Computed values

tetragonal AlNi₄Mn₂Sb (P4/mmm) | r²SCAN | heat of formation -0.34 eV atom⁻¹
K2S (Fm-3m) | HSEsol | calculated band-gap energy 3.30 eV
orthorhombic Ir₂NiTa (Cmcm) | r²SCAN | mean atomic volume 14.1 A^3/atom
trigonal SbAs₂Se₃Cl₃ (P31m) | HSE | calculated minimum direct energy gap 2.68 eV
Cs2BeSiO4 (C2) | r2SCAN+rVV10 | mass per unit volume 4.29 g/cm³ | signed distance to the hull of all other phases (positive above) 30 meV atom⁻¹ | cohesive energy of the solid 5.35 eV atom⁻¹
tetragonal CuMnSrAs₂ (I4̄m2) | r²SCAN | shear modulus 26 GPa | tensile modulus 68 GPa
cubic ordered Mg₁.₅Zn₁.₅N₂ (I2₁3) | HSE | calculated band-gap energy 1.86 eV
monoclinic MnCoPN₃ (Cc), transition: Néel | r2SCAN+rVV10 fit to orders, Monte Carlo | Néel temperature from energy mapping 539 K
hexagonal Zn₃Sc (P6₃/mmc) | r²SCAN | net magnetic moment μ 0.00 Bohr magnetons per atom
CeCo4Ga (P-6m2) | r2SCAN with spin-orbit coupling in second variation | r2SCAN m_orb at the site with the largest local moment 0.093 μB
tetragonal LiB₂O₂N (I4̄m2) | r²SCAN | net magnetic moment μ 0.00 Bohr magnetons per atom
monoclinic TiCl₂F₂ (C2/m) | r2SCAN+rVV10 | mass per unit volume 2.65 g/cm³ | signed distance to the hull of all other phases (positive above) -16 meV atom⁻¹ | cohesive energy of the solid 4.65 eV atom⁻¹
triclinic V₄O₅H (P1) | r2SCAN+U | mass per unit volume 4.89 g/cm³
hexagonal Ta₄UC₂N₃ (P6₃mc) | r²SCAN | mean atomic volume 11.5 A^3/atom
monoclinic PbAuCs₃Ge₃ (P2₁/m) | r2SCAN+rVV10 | net magnetic moment μ 0.00 Bohr magnetons per atom
orthorhombic GaCo₂Mn₅ (Pmn2₁) | r²SCAN | site magnetic moment (max.) 3.65 μB | Js 0.66 T | absolute spin polarisation at the Fermi level 10 %
trigonal CuEu₂LiSb₂ (P3̄m1) | r²SCAN | heat of formation -0.95 eV atom⁻¹
Cs2PbTa2O7 (Fmm2) | r²SCAN | ε_elec from r2SCAN 4.33
tetragonal CuKCs₂O₂ (P4₂/mnm) | r²SCAN | heat of formation -1.12 eV atom⁻¹
monoclinic potassium nitrite (KNO₂) (P2₁/c) | r²SCAN | mass per unit volume 2.01 g/cm³ | signed distance to the hull of all other phases (positive above) 16 meV atom⁻¹ | cohesive energy of the solid 3.81 eV atom⁻¹; vs experiment: KNO2 (phase not stated): density 1.915 g/cm³ (specific gravity)
tetragonal Al₇Zn₈Mo₃V₂ (I4/mmm) | r²SCAN | mass per unit volume 6.41 g/cm³ | signed distance to the hull of all other phases (positive above) 30 meV atom⁻¹ | cohesive energy of the solid 3.37 eV atom⁻¹ | total density of states (TDOS) at EF 0.20 per eV per atom
cubic PtAcSb (F4̄3m) | r2SCAN+rVV10 | heat of formation -1.15 eV atom⁻¹
monoclinic lanthanum metaborate (LaB₃O₆) (P2₁) | r²SCAN | bulk modulus B0 163 GPa
tetragonal Ni₂TbSb₂ (I4/mmm) | r²SCAN | heat of formation -0.56 eV atom⁻¹
β-CoCsO₂, transition: Néel | r2SCAN+rVV10 fit to orders, Monte Carlo | Néel temperature from energy mapping 458 K; vs experiment: Néel temperature 423.7 K (by muon-spin relaxation)
tetragonal Mn₂Ba₃O₅Br (P4/mmm) | r2SCAN+rVV10 | site magnetic moment (max.) 3.52 μB | Js 0.00 T | absolute spin polarisation at the Fermi level 0.0 % | energetic preference for ferromagnetism over the lowest-lying alternative ordering -82 meV per magnetic atom
trigonal CdMg₂P₂ (P3̄m1) | r2SCAN+rVV10 | mass per unit volume 3.70 g/cm³ | signed distance to the hull of all other phases (positive above) 68 meV atom⁻¹ | cohesive energy of the solid 2.92 eV atom⁻¹
rhombohedral NbHfN₂ (R3̄m) | r²SCAN | shear modulus 164.1 GPa | tensile modulus 415 GPa
monoclinic lanthanum oxyhydroxide (LaO(OH)) (P2₁) | r²SCAN | calculated band-gap energy 4.66 eV
orthorhombic ThTlF₅ (Cmcm) | r²SCAN | mass per unit volume 7.52 g/cm³ | signed distance to the hull of all other phases (positive above) 63 meV atom⁻¹ | cohesive energy of the solid 5.48 eV atom⁻¹
tetragonal Be₃Ni₆Si (P4/mmm) | r²SCAN | calculated band-gap energy 0.00 eV
hexagonal CuLi₂P (P6₃/mmc) | GGA-PBE | mass per unit volume 3.32 g/cm³ | signed distance to the hull of all other phases (positive above) -61 meV atom⁻¹ | cohesive energy of the solid 3.14 eV atom⁻¹ | total density of states (TDOS) at EF 0.10 per eV per atom